First-principles data

revTPSS run on monoclinic NbO2 (C2/m) finished: computed band gap = 0.00 eV; vs lab value: NbO2 (I41/a): band gap 0.88 eV
PBE run on orthorhombic Sn3GeO8 (Cmmm), under uniaxial strain of +2% in the [010] direction, other dimensions fixed finished: computed band gap = 0.58 eV
GW (G₀W₀@PBE) run on orthorhombic SiGe3O8 (Immm), biaxially strained by -3% in the (001) plane finished: computed band gap = 5.05 eV
PBE+D3(BJ) run on orthorhombic tridymite (SiO2) (C2221), -0.5% uniaxial strain along [100] finished: computed band gap = 5.50 eV; vs lab value: unstrained SiO2 (phase not stated): band gap 8.8 eV (approximate value)
r2SCAN run on monoclinic GeO2 (C2/c) finished: computed band gap = 3.98 eV; vs lab value: GeO2 (rutile, P42/mnm): band gap 4.68 eV (10 K, optical absorption)
LAK run on Hg6S5Se (P3m1), on the lattice of Cd6S5Se finished: computed band gap = 0.00 eV
HSE06@PBE run on SeF4 (P212121) finished: computed band gap = 5.58 eV
r2SCAN0 run on orthorhombic BaSnZr2O6 (Pmm2) finished: computed band gap = 5.04 eV
SCAN run on BiSbSe2Te, freestanding sheet, +2% in-plane biaxial strain finished: computed band gap = 0.83 eV
revTPSS run on orthorhombic NbVP2 (Imm2), biaxially strained by -1.5% in the (001) plane finished: computed band gap = 0.00 eV
LAK run on cubic Y2ScAlO6 (Fm-3m), at the lattice parameters of Y2FeAlO6 finished: computed band gap = 3.33 eV
HSE06 run on 15R-SiC, biaxially strained by +0.5% in the (0001) plane finished: computed band gap = 2.88 eV; vs lab value: unstrained SiC (15R, R3m): band gap 3.0 eV (indirect)
rSCAN run on tetragonal Ba2ZrPbO6 (P4/mmm), biaxially strained by +1.2% in the (001) plane finished: computed band gap = 0.93 eV
GLLB-SC run on monoclinic Mo4Te3S5 (Cm), biaxially strained by -1.5% in the (100) plane finished: computed band gap = 0.58 eV
r2SCAN run on orthorhombic Tl2Ga2SeTe3 (Fmm2) finished: computed band gap = 0.81 eV
r2SCAN run on monoclinic WMo3 (C2/m), biaxially strained by -0.5% in the (010) plane finished: computed band gap = 0.00 eV